Calculated properties

CoLiNaO3 (C2/c) by r2SCAN+U => calculated smallest direct gap 1.04 eV
Cs2UBr2Cl4 (I4/mmm) by DFT-HSE06 => calculated smallest direct gap 3.21 eV
RbTiO(PO4) (Pna21) by DFT-HSE06 => calculated smallest direct gap 4.79 eV, calculated band gap in the presence of spin-orbit coupling 4.78 eV [experiment: optical gap 3.44 eV (along a, polarized transmission), optical gap 3.22 eV (along c, polarized transmission)]
C30H22N2O2S4 (P-1) by DFT-HSE06 => calculated smallest direct gap 1.21 eV, calculated band gap in the presence of spin-orbit coupling 1.19 eV
Cr2Ca2O5 (Ima2) by DFT-HSE06 => calculated smallest direct gap 2.48 eV
VTaMgO6 (P4_2nm) by DFT-HSE06 => calculated smallest direct gap 2.28 eV, calculated band gap in the presence of spin-orbit coupling 2.29 eV, calculated direct gap E_g,dir with spin-orbit coupling included 2.29 eV
VCl3 (P-1) by DFT-HSE06 => calculated smallest direct gap 2.86 eV [experiment: VCl3 (R-3): band gap 2.08 eV (film, 1 layer, 4.3 K, scanning tunnelling spectroscopy)]
Lu3CuO6 (P-1) by DFT-r2SCAN => calculated smallest direct gap 1.05 eV
SnMg2GeN4 (Pmn2_1) by GW (G0W0 from r2SCAN) => calculated smallest direct gap 3.09 eV, spectral weight of the quasiparticle peak at the VBM 0.77, quasiparticle renormalization factor Z at the CBM 0.81, calculated band gap in the presence of spin-orbit coupling 3.09 eV, calculated direct gap E_g,dir with spin-orbit coupling included 3.09 eV
BiAgSr2S4 (P2/m) by DFT-HSE06 => calculated smallest direct gap 1.83 eV, calculated band gap in the presence of spin-orbit coupling 1.34 eV, calculated direct gap E_g,dir with spin-orbit coupling included 1.34 eV
C7H5MgNO5 (P2_1/c) by DFT-HSE06 => calculated smallest direct gap 4.57 eV, calculated band gap in the presence of spin-orbit coupling 4.57 eV
HgNaIF2 (P2_1/m) by r2SCAN+rVV10 => calculated smallest direct gap 2.09 eV, calculated band gap in the presence of spin-orbit coupling 1.83 eV
MnNaP (P4/nmm) by DFT-HSE06 => calculated smallest direct gap 2.13 eV
BiAgKCl5 (C2/c) by DFT-HSE06 => calculated smallest direct gap 3.92 eV, calculated band gap in the presence of spin-orbit coupling 2.96 eV, calculated direct gap E_g,dir with spin-orbit coupling included 2.99 eV
BiFrCl14 (P1) by DFT-HSE06 => calculated smallest direct gap 3.51 eV, calculated band gap in the presence of spin-orbit coupling 3.35 eV, calculated direct gap E_g,dir with spin-orbit coupling included 3.42 eV
Rb3Ho3HfS8 (R-3m) by r2SCAN+rVV10 (remark: 4f levels left out) => calculated smallest direct gap 2.26 eV, calculated band gap in the presence of spin-orbit coupling 2.19 eV, calculated direct gap E_g,dir with spin-orbit coupling included 2.19 eV
Ti2CaO5 (C2) by GW (G0W0 from r2SCAN) => calculated smallest direct gap 4.66 eV, spectral weight of the quasiparticle peak at the VBM 0.73, quasiparticle renormalization factor Z at the CBM 0.75
PaGaInCl6 (P-31c) by r2SCAN+rVV10 => calculated smallest direct gap 1.29 eV, calculated band gap in the presence of spin-orbit coupling 1.02 eV
CaTiP2O8 (C2/c) by DFT-HSE06 => calculated smallest direct gap 4.40 eV, calculated band gap in the presence of spin-orbit coupling 4.40 eV
GaKCs2I4 (P2/m) by DFT-HSE06 => calculated smallest direct gap 3.97 eV, calculated band gap in the presence of spin-orbit coupling 3.70 eV, calculated direct gap E_g,dir with spin-orbit coupling included 3.86 eV
RbSrInO3 (Cmcm) by DFT-r2SCAN => calculated smallest direct gap 2.73 eV
NiKRbBr4 (P2_1/m) by r2SCAN+U+rVV10 => calculated smallest direct gap 2.56 eV
NiRhTeO6 (P42nm) by DFT-HSE06 => calculated smallest direct gap 1.57 eV
GaTl2LiF6 (Fm-3m) by DFT-r2SCAN => calculated smallest direct gap 4.73 eV, calculated band gap in the presence of spin-orbit coupling 4.51 eV